Simulation summary

| crystal | symmetry | case | experiment | method | result |
|---|---|---|---|---|---|
| Al2NP | R3m | (11-20) surface, 7.0 Å film | - | MACE-MPA-0 (machine-learned potential) | E_surf 0.64 J/m² |
| 3R-moly disulfide | R3m | - | MoS2 (2H, P63/mmc): hole mass = 0.8 m_e (in the basal plane, 20 K, ARPES) | DFT-PBEsol | harmonic mean of the directional hole effective masses 0.671 m_e |
| NiCu2 intermetallic | Immm | (100) surface plane, 6.2 Å film | - | EAM (force field) | E_surf 1.82 J/m² |
| zinc germanium diarsenide (ZnGeAs2) | R3m | (11-20) surface plane, 4.0 Å film | ZnGeAs2 (chalcopyrite, I-42d): electron affinity = 4.2 eV | DFT-r2SCAN | CBM depth below vacuum 4.36 eV |
| InB2N3 | R-3c | two-dimensional (2D) nanosheet, 1 layer | - | rev-vdW-DF2 | cleaving energy 0.42 J/m² |
| Mo3SeS5 | Cm | two-dimensional (2D) nanosheet, 2 layers | - | DFT (LDA) | theoretical electronic band gap 1.06 eV |
| (11-20) AlBN2 surface | P3m1 | 8.6 Å film | - | PBEsol+D3(BJ) | VBM depth below vacuum 5.19 eV |
| Li16Nb2N8O | R-3 | neutral lithium interstitial (Li_i), 27-atom cell | - | DFT-PBE | theoretical max. energy gap near E_F 3.192 eV; theoretical energy gap between occupied and unoccupied states 0.000 eV |
| (0001) α-quartz germanium(IV) oxide surface | P3221 | 5.7 Å film | - | DFT-PBEsol | VBM depth below vacuum 8.15 eV |
| (11-20) Ni2AsI surface | P-6m2 | 3.7 Å film | - | DFT-PBE | average nearest-neighbor distance ⟨d_NN⟩ 2.394 Å; film thickness measured between the outermost atomic centers 2.513 Å; minimum nearest-neighbour distance 2.300 Å |
| boron nitride (BN) | Fmm2 | two-dimensional (2D) nanosheet, 4 layers | - | non-SCC DFTB+LJ (tight binding) | harmonic mean of the directional hole effective masses 0.652 m_e |
| CsRbH4P2O8 | Pm | - | - | MACE-MPA-0 (machine-learned potential) | V/N 14.8 A^3/atom |